Q: What does DFT-PBEsol give for BaCuNiF6 in C2, No. 5?
A: The formation energy per atom is -2.35 eV atom⁻¹.

Q: What does r2SCAN+D3(BJ) give for Ti4SnS7Se3 in P3m1, No. 156?
A: The formation energy per atom is -1.28 eV atom⁻¹.

Task: estimate the DFT-r2SCAN result for In4Al3P4Sb3 in R3m, No. 160.
Answer: formation energy per atom -0.32 eV atom⁻¹

Q: What does DFT-r2SCAN give for TiNi2 in Immm?
A: The formation energy per atom is -0.39 eV atom⁻¹.

Q: What does r2SCAN+SOC give for HfTi3SiC2 in Cmcm, No. 63?
A: The formation energy per atom is -0.91 eV atom⁻¹.

Q: What does r2SCAN+rVV10 give for Pt2PdMn3 in P3m1, No. 156 (remark: not the ground state; doubtful: it includes the strain energy of another functional's geometry)?
A: The formation energy per atom is -0.25 eV atom⁻¹.

Q: What does DFT-r2SCAN give for AgLiWO4 in C2, No. 5 (ordered C2 structure)?
A: The formation energy per atom is -1.58 eV atom⁻¹.

Q: What does MS-PBEl give for Cr3Ga in Pm-3n?
A: The formation energy per atom is 0.08 eV atom⁻¹.
In experiments on it, the formation enthalpy is -47.2 kJ/mol (powder, 298 K, direct synthesis calorimetry).

Task: estimate the DFT-PBEsol result for NaUO3 in Pm-3m.
Answer: formation energy per atom -2.76 eV atom⁻¹
In experiments on NaUO3 (Pnma), the formation enthalpy is -1497.6 kJ/mol (298.15 K, solution calorimetry).

Task: estimate the GAM result for Mo2SnC in R3m.
Answer: formation energy per atom 0.19 eV atom⁻¹

Task: estimate the BEEF-vdW result for Ba4Pd4Li3AuZn4 in R3m, No. 160.
Answer: formation energy per atom -0.48 eV atom⁻¹

Task: estimate the DFT-HSE06 result for In4Ga2Sb3As3 in P-4m2, No. 115 (remark: doubtful: it includes the strain energy of another functional's geometry).
Answer: formation energy per atom -0.27 eV atom⁻¹

Task: estimate the vdW-DF-C09 result for CrMn2Co in Fm-3m, No. 225 (remark: doubtful: it includes the strain energy of another functional's geometry).
Answer: formation energy per atom 0.15 eV atom⁻¹

Task: estimate the optB86b-vdW result for Zr2FeAl3 in P63/mmc, No. 194 (remark: not the ground state; doubtful: it includes the strain energy of another functional's geometry).
Answer: formation energy per atom -0.48 eV atom⁻¹

Task: estimate the DFT (LDA) result for Ta6InBi in Pm-3 (remark: doubtful: it includes the strain energy of another functional's geometry).
Answer: formation energy per atom 0.15 eV atom⁻¹

Q: What does r2SCAN+D3(BJ) give for Zr3S2SeTe3 in R3, No. 146?
A: The formation energy per atom is -1.41 eV atom⁻¹.

Task: estimate the MACE-MPA-0 (machine-learned potential) result for Ag3BiSe4 in Pc.
Answer: formation energy per atom -0.08 eV atom⁻¹

Q: What does DFT-HSE06 give for Co3Si in Cmcm, No. 63 (remark: doubtful: it relaxed to a cell whose proportions differ from the given one's by over 8%)?
A: The formation energy per atom is -0.36 eV atom⁻¹.

Q: What does DFT-PBEsol give for Cs2PdHgBr6 in I4/mmm, No. 139?
A: The formation energy per atom is -1.15 eV atom⁻¹.

Task: estimate the rev-vdW-DF2 result for Hf3TeS5 in P31m, No. 157.
Answer: formation energy per atom -1.56 eV atom⁻¹

Q: What does SevenNet-l3i5+D3(BJ) (machine-learned potential) give for Mg5B3O9F in Cm?
A: The formation energy per atom is -2.77 eV atom⁻¹.

Q: What does DFT-PBEsol give for CaRh3Ge2 in P6/mmm?
A: The formation energy per atom is -0.73 eV atom⁻¹.

Task: estimate the DFT-PBEsol result for PbHg2ZnTe4 in I-4, No. 82.
Answer: formation energy per atom -0.16 eV atom⁻¹

Q: What does rev-vdW-DF2 give for Zr3Si5C6Ge2 in P3m1, No. 156?
A: The formation energy per atom is -0.01 eV atom⁻¹.